compound & space group & case & theory & theoretical E$_{g}$^dir [eV] & measured \\
\hline
ordered CdS$_{0.5}$Se$_{0.5}$ & #156 & - & MS2 & 1.083 & - \\
Cd3SSeTe & P3m1 & (11-20) surface, 6.5 Å film & HSE06 & 2.424 & - \\
alpha-cristobalite SiO$_{2}$ & #92 & - & PBE+D3(BJ) & 5.622 & SiO2 (P42/mnm): optical gap = 8.75 eV (single crystal, 290 K, optical absorption threshold) \\
wolframite-type TaScO$_{4}$(001) surface & - & t$_{film}$ = 5.2 Å & PBEsol & 2.951 & - \\
Si-XII(11$\bar{2}$0) surface & - & 7.0 Å slab, dangling bonds saturated with H & LDA & 1.413 & bulk Si (Fd-3m): smallest direct gap = 3.4 eV (300 K) \\
BiLi$_{3}$(0001) surface & #194 & t$_{film}$ = 12.8 Å & PBE & 0.932 & - \\
ordered Ga$_{0.75}$Al$_{0.25}$As(11$\bar{2}$0) surface & #156 & t$_{film}$ = 10.0 Å & r2SCAN & 1.779 & Ga0.75Al0.25As (alloy, F-43m): band gap = 1.81 eV (film, 300 K, direct, reflectivity) \\
CdI2-type HfS$_{2}$ & - & 2D sheet, 1 ML & PBE0@PBE & 3.818 & - \\
AgLi$_{3}$PCl(11$\bar{2}$0) surface & #160 & t$_{film}$ = 10.6 Å & HSE06@PBE & 2.375 & - \\
ordered W$_{0.5}$Mo$_{0.5}$Te$_{2}$ & #8 & 2D sheet, 2 layers thick & HSE06 & 1.416 & - \\
ordered Sn$_{0.25}$Ge$_{0.75}$S$_{0.5}$Se$_{0.5}$ & #6 & - & HSE06@PBE & 1.637 & - \\
Bi$_{2}$Te$_{3}$ & #166 & - & HSE06 & 0.555 & smallest direct gap = 0.18 eV \\
RbAsF$_{6}$ & #148 & - & GLLB-SC & 9.514 & - \\
ordered GeS$_{0.5}$Se$_{0.5}$ & #26 & - & LDA (VWN) & 1.191 & GeS0.5Se0.5 (alloy, Pnma): smallest direct gap = 1.38 eV (polarised absorption and photoreflectance) \\
NaSbTe$_{2}$ & #166 & - & MS2 & 1.168 & NaSbTe2 (alloy, Fm-3m): band gap = 0.47 eV \\
KSr2AsI2 & P-6m2 & (11-20) surface, 9.0 Å film & HSE06@PBE & 1.402 & - \\